Computed values

Formula	Symmetry	Case	Functional	Result	experiment
BiGaGeTe4	#119	-	WC	N(E) within ~0.2 eV of EF 0.555 states/eV per atom	-
Fe5CoNi2B8	Pm	+2% uniaxial strain along [100], other dimensions held	MACE-MPA-0 (machine-learned potential)	strain energy Es 2.944 meV/atom; uniaxial stress (tension positive) 5.879 GPa	-
NaCl-type lithium bromide	-	at 1 GPa	r2SCAN	a-axis length 5.400 Å; ρ 3.663 g cm⁻³; mean nearest-neighbor separation 2.700 Å; d_min(Li–first shell) 2.700 Å; first-shell Li bond distance (max.) 2.700 Å; volume change -3.081 %	LiBr (Fm-3m) at ambient pressure: density 3.464 g/cm³ (298 K, given as specific gravity); LiBr (rock-salt, Fm-3m) at ambient pressure: a = 5.5 Å (powder X-ray diffraction)
platinum tungsten selenide PtWSe4	#10	-	rev-vdW-DF2	ρ 8.919 g cm⁻³; mean nearest-neighbor separation 2.542 Å; a-axis length 5.552 Å; cell length b 3.546 Å; cell parameter along the c axis 6.573 Å; conventional-cell β 91.81 °	-
yttrium scandium indium nitride YSc2In2N5	#71	-	PBEsol	electron band mass 0.32 m_0	-
silver antimonide Ag3Sb	#25	-	PET-MAD-S 1.6 (machine-learned potential)	ΔHf 0.12 eV atom⁻¹	formation enthalpy 1.13 kJ/mol (powder, EMF of galvanic cells against temperature)
layered lithium nickel oxide	#166	-	PBEsol	N(E) within ~0.2 eV of EF 0.590 states/eV per atom; mean Fermi speed 1.655 10⁵ m/s; spin polarisation of the electronic states near the Fermi level 99.89 %; largest on-site spin moment 0.736 μ_B	-
RbInZr2O6	I-42m	at 6 GPa	revPBE	V/N 13.5 Å3/atom	-